DFT results

compound, space group, method, volume per atom [Å³ per atom], lab value
Mn5Si3-type Zr5Si3, P63/mcm, DFT-PBEsol, 19, volume = 18.71 Å³/atom (diffraction)
AgGa3As2Te2, P-4m2, r2SCAN+rVV10, 26, -
Co3Ga, P63/mmc, DFT (r2SCAN), 11, -
RuW7S16, Cm, HSE06+D3, 17, -
KV3O7, C2/m, DFT (r2SCAN), 13, -
MnTi3V8O28, R-3, DFT (r2SCAN), 15, -
LiCuHfSe3, Pnma, DFT (r2SCAN), 21, -
Dy2O2(SO4), C2/c, r2SCAN+rVV10, 12, -
CaBe15Si16As32, I-4, r2SCANh, 19, -
Sb2TeSe2, R-3m, r2SCAN+D4, 29, Sb2TeSe2 (R3m): volume = 28.79 Å³/atom (diffraction)
Bi8MnIr7O32, P1, r2SCANh, 12, -
Ti4GaC2, R-3m, DFT (r2SCAN), 14, -